DFT results

Within HSE06, MnCo₂AuN (space group P4/mmm, tetragonal) (in the MnCo₂CuN lattice) (remark: without LO-TO splitting) is found to have a top zone-centre optical mode of 736 cm⁻¹.
Nb11Os (space group Immm) (at 12 GPa) was studied in MACE-MPA-0 (machine-learned potential) (remark: without LO-TO splitting), where its top zone-centre optical mode equals 256 cm⁻¹.
Ag₂O₃ (space group Fdd2, orthorhombic) ((100) plane strained biaxially by -3%, remaining dimensions unchanged) was studied in MACE-MPA-0 (machine-learned potential) (remark: without LO-TO splitting), where its top zone-centre optical mode equals 517 cm⁻¹.
Within HSE06, KCoTe₂ (space group R3m, rhombohedral) (in the KCoSe₂ lattice) (remark: without LO-TO splitting) is found to have a top zone-centre optical mode of 312 cm⁻¹.
Within HSE06, CoSi₂ (space group P4/mmm, tetragonal) (remark: without LO-TO splitting) is found to have a top zone-centre optical mode of 560 cm⁻¹.
Mg₄SnS₄Te (space group R3m, rhombohedral) was studied in PET-OMat-S (machine-learned potential) (remark: without LO-TO splitting), where its top zone-centre optical mode equals 340 cm⁻¹.
Within r²SCAN, BaFeRhP₂ (space group I-4m2, tetragonal) (remark: without LO-TO splitting) is found to have a top zone-centre optical mode of 401 cm⁻¹.
Within PET-MAD-S 1.6 (machine-learned potential), Ge₃Si₇ (space group Imm2, orthorhombic) (remark: without LO-TO splitting) is found to have a top zone-centre optical mode of 498 cm⁻¹. Experimentally, Ge3Si7 (alloy, Fd-3m) has a highest zone-centre phonon of 499 cm⁻¹ (film, Raman).